Calculated properties

When CuH₄NiO₄ (P1̄) is calculated with rVV10, the volume per atom is 8 Å^3/atom.
We ran r2SCAN+D3(BJ)-ATM on MgTe (Fm-3m) (started as P3221) and found that its volume per atom is 26 Å^3/atom. In experiments on MgTe (P63mc), the volume is 33.00 Å³/atom (diffraction).
When InAlP₂ (P4̄m2) (+1% [001] uniaxial strain) is calculated with r2SCAN+rVV10, the volume per atom is 23 Å^3/atom.
We ran PBE on In₂Pb (Fm3̄m) and found that its volume per atom is 34 Å^3/atom.
We ran optB88-vdW on AgCu₂In (F4̄3m) and found that its volume per atom is 16 Å^3/atom.
We ran rigid-ion Morse (force field) on GeSi₃O₈ (C2) ((100) in-plane biaxial strain of -2.4%) and found that its volume per atom is 14 Å^3/atom.
When hafnium dioxide (HfO₂) (P4₂/nmc) ((100) in-plane biaxial strain of -2.4%) is calculated with PET-MAD-S 1.6 (machine-learned potential), the volume per atom is 11 Å^3/atom. Experiment gives unstrained HfO2 (P21/c) a volume of 11.53 Å³/atom (diffraction).
We ran r2SCAN on Cu6SeO5 (P3m1) (at 1.5 GPa) and found that its volume per atom is 12 Å^3/atom.
We ran PBEsol on GdLaPd₄ (F4̄3m) ((001) in-plane biaxial strain of -2%) and found that its volume per atom is 19 Å^3/atom.
We ran BLYP on La₃YO₆ (Pm) ((001) in-plane biaxial strain of -1.5%) and found that its volume per atom is 17 Å^3/atom.
When InN (P63/mmc) is calculated with r2SCAN+rVV10, the volume per atom is 13 Å^3/atom. Experiment gives InN (P63mc) a volume of 15.39 Å³/atom (diffraction).
When PdAu₂Ag₂Sb (P4̄m2) is calculated with PET-MAD-S 1.6 (machine-learned potential), the volume per atom is 21 Å^3/atom.
We ran SevenNet-l3i5 (machine-learned potential) on CdZn₃S₂Se₂ (P3m1) and found that its volume per atom is 23 Å^3/atom.
We ran LDA on Cr2AlBi (P21) (+1% biaxial strain in the (001) plane) and found that its volume per atom is 16 Å^3/atom.
When Ga₃ScO₆ (Cm) ((001) in-plane biaxial strain of -3.6%) is calculated with PBE, the volume per atom is 11 Å^3/atom.
We ran MACE-MPA-0 (machine-learned potential) on Gd₂AsO₂ (I4/mmm) and found that its volume per atom is 19 Å^3/atom.
When HgZnSSe (P3m1) (+1% biaxial strain in the (11-20) plane) is calculated with PBEsol, the volume per atom is 24 Å^3/atom.
When BVC₂ (R3m) is calculated with PBE, the volume per atom is 9 Å^3/atom.
When palladium diselenide (PdSe₂) (P6₃/mmc) is calculated with rev-vdW-DF2, the volume per atom is 21 Å^3/atom. Experimentally, PdSe2 (Pbca) has a volume of 21.20 Å³/atom (diffraction).
When In₂Ga₂P₃As (R3m) ((0001) in-plane biaxial strain of +3%) is calculated with PET-OMat-S+D3(BJ) (machine-learned potential), the volume per atom is 25 Å^3/atom.
When SnGeC₂ (Cm) ((001) in-plane biaxial strain of +0.5%) is calculated with PBEsol, the volume per atom is 14 Å^3/atom.
We ran SevenNet-0 (machine-learned potential) on Pt3Ge2 (Cmcm) and found that its volume per atom is 17 Å^3/atom. In the lab, Pt3Ge2 (Pnma) shows a volume of 15.83 Å³/atom (diffraction).
We ran LDA on moncheite (platinum ditelluride) and found that its volume per atom is 24 Å^3/atom. Experiment gives it a volume of 24.43 Å³/atom (diffraction).
We ran PBE on Cu₂ZnZrS₄ (I4̄) and found that its volume per atom is 20 Å^3/atom.